{"formula": "CoSiGe", "sg": "F-43m, no. 216", "xc": "GGA-PBEsol", "bulk modulus [GPa]": 154}
{"formula": "Na3Sn2F6Cl", "sg": "R-3c, no. 167", "case": "sodium-site calcium (site 2 of 2), site fraction 1/6", "xc": "r2SCAN+rVV10", "remark": "doubtful: the cells may be in different spin or electronic states, so their differences needn't come from the stated change", "net spin moment of the cell [μB]": 0.500, "largest spin moment on one atom [μB]": 0.060}
{"formula": "inverse perovskite Ti3InN", "xc": "GGA-PBEsol", "lattice constant a [Å]": 4.149, "expt.": "a = 4.19 Å (powder)"}
{"formula": "Sc3NiGa3Si2", "sg": "P31m, no. 157", "case": "neutral nickel-on-silicon antisite defect, 27-atom supercell", "xc": "r2SCAN meta-GGA", "mean outward shift of the defect site's first shell of neighbours [Å]": -0.075, "largest shift of a host atom [Å]": 0.098}
{"formula": "BaFeRhAs2", "sg": "I-4m2, no. 119", "xc": "GGA-PBEsol", "density of states within about 0.2 eV of the Fermi level [states/eV per atom]": 0.543, "shear modulus (Hill average) [GPa]": 46.77, "Young's modulus (Hill average) [GPa]": 118.8, "elastic constant C11 [GPa]": 167.1, "elastic constant C12 [GPa]": 60.88, "elastic constant C13 [GPa]": 58.75}
{"formula": "Nb7Ru", "sg": "I4/mmm, no. 139", "case": "neutral ruthenium-site vacancy, 32-atom supercell", "xc": "r2SCAN+D3(BJ)+SOC", "density of states within about 0.4 eV of the Fermi level [states/eV per atom]": 0.932}
{"formula": "YPt4Ge", "sg": "Pmma, no. 51", "case": "(001)-oriented surface, film 13.7 angstroms in thickness", "xc": "r2SCAN meta-GGA", "density of states within about 0.2 eV of the Fermi level [states/eV per atom]": 0.391}
{"formula": "Hf2CoGe2", "sg": "Cmmm, no. 65", "xc": "r2SCAN+rVV10", "density of states within about 0.4 eV of the Fermi level [states/eV per atom]": 0.430}
{"formula": "CdGaNO", "sg": "Pca21", "case": "(110) surface, 8.9 Å film", "xc": "SOGGA", "electron affinity [eV]": 4.51}
{"formula": "FeCoB", "sg": "Ima2, no. 46", "xc": "MACE-MPA-0 (machine-learned potential)", "volume [Å³/atom]": 8.8}
{"formula": "Ta2Pt2AlIn", "sg": "P-4m2, no. 115", "xc": "HSE06 hybrid DFT", "volume [Å³/atom]": 19.1}
{"formula": "In3Ga3S2Te4", "sg": "Cm", "case": "sheet, 2 layers", "xc": "DFT-LDA", "ionization energy [eV]": 5.33}
{"formula": "HfZrSi2Se8", "sg": "I-4", "xc": "GGA-PBEsol", "density of states within about 0.4 eV of the Fermi level [states/eV per atom]": 0.186, "energy of mixing from ZrSiSe4 and HfSiSe4 in the I41/a structure [meV/atom]": 0.173}
{"formula": "BaIrGa2", "sg": "P63/mmc, no. 194", "xc": "r2SCAN meta-GGA", "volume [Å³/atom]": 23.7}
{"formula": "LaIrGe2", "sg": "Cmcm, no. 63", "case": "(001)-oriented surface, film 6.6 angstroms in thickness", "xc": "GGA-PBEsol", "work function [eV]": 4.01}
{"formula": "Cs3CuF6", "sg": "P-1, no. 2", "case": "fluorine-site chlorine (site 3 of 3), site fraction 1/18", "xc": "r2SCAN meta-GGA", "theoretical widest gap near the Fermi level [eV]": 4.464, "theoretical gap between filled and empty levels [eV]": 1.663}
{"formula": "Sc3CuZn3Si2", "sg": "P-62m", "xc": "PET-OMat-S (machine-learned potential)", "formation energy [eV/atom]": -0.57}
{"formula": "Ta5S8", "case": "tantalum-site molybdenum (site 1 of 3) in a sheet, site fraction 1/10", "xc": "vdW-DF2", "remark": "doubtful: it includes the strain energy of another functional's geometry", "substitution energy [eV]": 0.52}
{"formula": "cobalt metaborate (CoB2O4)", "sg": "C2/c, no. 15", "case": "cobalt-site gallium, doped with 12.5% gallium", "xc": "HSE06 hybrid DFT", "remark": "not the ground state; doubtful", "theoretical widest gap near the Fermi level [eV]": 1.079}
{"formula": "TiTa2Ge3Si3", "sg": "C2, no. 5", "xc": "PET-OMat-S (machine-learned potential)", "volume [Å³/atom]": 15.4}
{"formula": "SrCaSi4", "sg": "P-3m1, no. 164", "case": "(11-20)-oriented surface, film 3.9 angstroms in thickness", "xc": "r2SCAN meta-GGA", "ionization energy [eV]": 3.87}
{"formula": "Cs2PbTe2", "sg": "C2/c, no. 15", "case": "lead-site silver, site fraction 1/6", "xc": "HISS", "theoretical widest gap near the Fermi level [eV]": 1.997, "net spin moment of the cell [μB]": 1, "largest spin moment on one atom [μB]": 0.091}
{"formula": "Sr5Pd2In", "sg": "Fmmm, no. 69", "case": "strontium-site calcium (3-fold site), site fraction 1/20", "xc": "HSE06 hybrid DFT", "substitution energy [eV]": -0.02}
{"formula": "W5Ag3", "sg": "Immm, no. 71", "case": "(100)-oriented surface, film 8.3 angstroms in thickness", "xc": "HSE06 hybrid DFT", "work function [eV]": 4.00}
{"formula": "corundum-type In2O3", "sg": "R-3c", "case": "(0001) surface, 4.9 Å film", "xc": "GGA-PBEsol", "ionization energy [eV]": 5.66, "expt.": "In2O3 (Ia-3): ionisation energy = 8.15 eV"}
{"formula": "sodium zinc arsenate (NaZnAsO4)", "sg": "I-4, no. 82", "xc": "GGA-PBEsol", "bulk modulus [GPa]": 32}
{"formula": "Pb3SnSe4", "sg": "C2/m, no. 12", "case": "(010)-oriented surface, film 4.3 angstroms in thickness", "xc": "GGA-PBEsol", "electron affinity [eV]": 3.36}
{"formula": "ScAuSn", "sg": "P-62m", "xc": "optB88-vdW", "density of states within about 0.4 eV of the Fermi level [states/eV per atom]": 0.567}
{"formula": "Y5RhPd4", "sg": "P4/mmm, no. 123", "case": "(110)-oriented surface, film 4.9 angstroms in thickness", "xc": "GGA-PBEsol", "remark": "doubtful", "density of states within about 0.2 eV of the Fermi level [states/eV per atom]": 0.704}
{"formula": "cadmium gallate (CdGa2O4)", "sg": "P-42m, no. 111", "case": "gallium-site germanium, site fraction 1/8", "xc": "HSE06 hybrid DFT", "remark": "doubtful: it includes the strain energy of another functional's geometry", "substitution energy [eV]": 1.48}
{"formula": "AgCuNiSn", "sg": "Ama2, no. 40", "case": "(010)-oriented surface, film 4.5 angstroms in thickness", "xc": "TASK", "work function [eV]": 4.19}
{"formula": "MgHg2SeTe2", "sg": "Cm, no. 8", "xc": "HISS+SOC", "theoretical smallest direct gap [eV]": 0.890, "hole mass (harmonic mean over directions) [m_e]": 0.164}